Simulation summary

According to r2SCAN meta-GGA, orthorhombic V$_{3}$MoRh$_{4}$ (Pmma) has an energy of formation of -0.33 eV/atom.
According to r2SCAN+rVV10, monoclinic RbTlSe$_{4}$ (Cm) has an energy of formation of -0.48 eV/atom.
According to r2SCAN meta-GGA, orthorhombic MoNiP$_{2}$ (Pnma) has an energy of formation of -0.54 eV/atom.
According to r2SCAN meta-GGA, orthorhombic CaBi$_{2}$F$_{11}$ (Ibam) has an energy of formation of -2.51 eV/atom.
According to r2SCAN meta-GGA, tetragonal SrRhPdSnSb (P4/nmm) has an energy of formation of -0.78 eV/atom.
At the r2SCAN meta-GGA level, rhombohedral Mg$_{6}$Cu$_{7}$ (R-3m) shows an energy of formation of -0.10 eV/atom.
According to r2SCAN meta-GGA, orthorhombic Hf$_{2}$Ti$_{4}$In$_{2}$C (Immm) has an energy of formation of -0.39 eV/atom.
At the r2SCAN meta-GGA level, orthorhombic Fe$_{2}$PdAl$_{2}$B$_{2}$ (Cmmm) shows an energy of formation of -0.46 eV/atom.
At the r2SCAN meta-GGA level, HfNi9Al2 (P4/mmm) shows an energy of formation of -0.44 eV/atom.
According to r2SCAN meta-GGA, orthorhombic Ca$_{2}$Sb$_{2}$O$_{5}$ (Pnma) has an energy of formation of -2.32 eV/atom.
At the r2SCAN meta-GGA level, tetragonal LaMg$_{2}$InGa (I4mm) shows an energy of formation of -0.49 eV/atom.
At the r2SCAN meta-GGA level, AuCu3-type LuGa$_{3}$ shows an energy of formation of -0.50 eV/atom. Experiment gives it a formation enthalpy of -209 kJ/mol (high-temperature direct synthesis calorimetry).